Calculated properties

L21 Zn$_2$CuAu | SevenNet-l3i5 (machine-learned potential) | atomic volume: 14.8 Å³/atom; vs experimental value: volume 14.26 Å³/atom (diffraction)
Cs$_2$Te$_3$ (cesium telluride) in Cmc2$_1$ | r2SCAN meta-GGA | atomic volume: 47.1 Å³/atom
InAlO$_3$ (indium aluminum oxide) in R32 | SevenNet-0 (machine-learned potential) | atomic volume: 10.9 Å³/atom
Mn$_3$AsF$_{12}$ in Im$\bar{3}$m | PBE+U | atomic volume: 16.1 Å³/atom
AuCuSn2 in Pmma | SevenNet-l3i5 (machine-learned potential) | atomic volume: 21.6 Å³/atom
La$_3$RuAl$_2$O$_9$ (lanthanum ruthenium aluminum oxide) in P4/mmm | GGA-PBE | atomic volume: 11.6 Å³/atom
Cd3Ga2O6 in R3m | GGA-PBEsol | atomic volume: 13.1 Å³/atom
full-Heusler Ga$_2$IrLi, (001) plane strained biaxially by -1.5% | GGA-PBEsol | atomic volume: 13.7 Å³/atom; vs experimental value: unstrained Ga2IrLi (Fm-3m): volume 13.53 Å³/atom (diffraction)